Calculated properties

Task: estimate the PBEsol result for Ni₄Ti₃Ge₂Si₂ (space group Immm, no. 71) ((001) biaxial strain, ε∥ = +2%, ε⊥ = 0).
Answer: computed band gap 0.00 eV

In the lab, UCs2O4 (I4/mmm) shows a formation enthalpy of -1930 kJ/mol (298.15 K, solution calorimetry).
Task: estimate the HSE06 result for UCs₂O₄ (space group I4/mmm, no. 139).
Answer: ΔEf -2.80 eV/atom

Q: What does GW (G₀W₀@r²SCAN) give for AgK₂Cs₃Sb₂ (space group R3̄m, no. 166)?
A: The computed band gap is 1.94 eV.

When unstrained CoLaO3 (Pm-3m) is measured, the volume is 11.15 Å³/atom (diffraction).
Task: estimate the r2SCAN result for rhombohedral perovskite CoLaO₃ ((0001) biaxial strain, ε = -0.5%).
Answer: average volume per atom 11.0 Å3/atom

Q: What does EAM (force field) give for Ni₂PtCo₃ (space group I4₁/amd, no. 141) ((001) biaxial strain, ε = +1.2%)?
A: The average volume per atom is 11.5 Å3/atom.

Task: estimate the MACE-MPA-0 (machine-learned potential) result for BiIn₂Ni₃ (space group P6̄m2, no. 187).
Answer: average volume per atom 18.4 Å3/atom

Q: What does HSE06 give for Ni₇PtCoFe₃ (space group Pmmm, no. 47) ((001) biaxial strain, ε = -1%)?
A: The density of electronic states g(E) within roughly 0.4 eV on either side of the Fermi level is 0.188 states/eV per atom, the spin polarization P close to the Fermi level is -0.10 %, the largest atomic spin magnetic moment is 3.523 Bohr magnetons, the total energy per atom referenced to zero strain is 1.865 meV atom⁻¹ and the ⟨σ∥⟩ (tension positive) is -2.740 GPa.

Task: estimate the r²SCAN+rVV10 result for HgPb₂S₂Br₂ (space group C2/m, no. 12).
Answer: shear modulus (VRH average) 11.05 GPa, Young's modulus (Voigt–Reuss–Hill average) 28.93 GPa, Poisson's ratio (Voigt–Reuss–Hill average) 0.309, vL (polycrystal) 2.448 km/s and isotropic aggregate VS 1.287 km/s

Q: What does PBEsol give for ReAg₃F₇ (space group Cm, no. 8)?
A: The ΔEf is -1.37 eV/atom.

Q: What does HSE06 give for Ni₂PtPd₅Co₄ (space group P1, no. 1) (ordered P1 structure with 25% unlike-atom pairs) (remark: doubtful: the cells may be in different spin or electronic states, so their differences needn't come from the stated change)?
A: The density of electronic states g(E) within roughly 0.4 eV on either side of the Fermi level is 0.291 states/eV per atom, the spin polarization P close to the Fermi level is -22.60 % and the largest atomic spin magnetic moment is 2.265 Bohr magnetons.

Task: estimate the WC result for PdSn₆Se₂ (space group P6̄2m, no. 189).
Answer: density of electronic states g(E) within roughly 0.2 eV on either side of the Fermi level 0.419 states/eV per atom

Q: What does MACE-MPA-0 (machine-learned potential) give for FeLuSr₂O₆ (space group Fm3̄m, no. 225) (remark: not the ground state; without LO-TO splitting)?
A: The ω_max(Γ) is 625 1/cm.

Q: What does PBEsol give for Au₂MnCa (space group Fm3̄m, no. 225)?
A: The ΔEf is -0.24 eV/atom.

Task: estimate the GW (G₀W₀@r²SCAN) result for Zn2LaBiO6 (space group R-3) (+3.6% shear strain between [11-20] and [1-100]).
Answer: computed smallest valence-to-conduction band gap at the same k-point 3.675 eV

Task: estimate the PET-OMat-S (machine-learned potential) result for La2Pd3Au4 (space group Fmmm).
Answer: average volume per atom 20.4 Å3/atom

Q: What does rVV10 give for Fe7Ni2 (space group P-3m1)?
A: The elastic stiffness c13 is 94.14 GPa, the elastic stiffness c33 is 329.7 GPa, the elastic stiffness c44 is 60.66 GPa, the largest atomic spin magnetic moment is 2.701 Bohr magnetons, the E_MCA (positive: easy axis, negative: easy plane) is -0.015 meV atom⁻¹ and the uniaxial magnetocrystalline anisotropy constant Ku (positive for easy axis) is -0.211 MJ/m³.

Task: estimate the HSE06 result for BaEr2PdO5 (space group Immm).
Answer: computed band gap 0.00 eV

Q: What does PBEsol give for AlBi₂RuO₆ (space group R3̄, no. 148)?
A: The total magnetic moment per atom is 0.10 μB/atom.

Q: What does revPBE0 give for ScSb₃Se₄Te₂ (space group Cm, no. 8) (uniaxial [010] strain of -3%)?
A: The computed smallest valence-to-conduction band gap at the same k-point is 1.915 eV.

Q: What does HSE06 give for Sc4IrAu2Zn (space group R-3m)?
A: The ΔEf is -0.82 eV/atom.

Task: estimate the AM05 result for CaYAu2Sn2 (space group P-3m1).
Answer: average volume per atom 23.3 Å3/atom

Q: What does SCAN give for VCu₂NaS₄ (space group P4̄2m, no. 111) (keeping the NaCu₂VSe₄ lattice)?
A: The average electron effective mass is 2.85 m_0.

Q: What does rVV10 give for C22H18B2 (space group P21/c) (at 8 GPa) (remark: doubtful)?
A: The hole effective mass mh* harmonically averaged over directions is 2.070 m_0.

Task: estimate the r2SCAN result for HfCrF₆ (space group I4/mmm, no. 139).
Answer: computed band gap 1.03 eV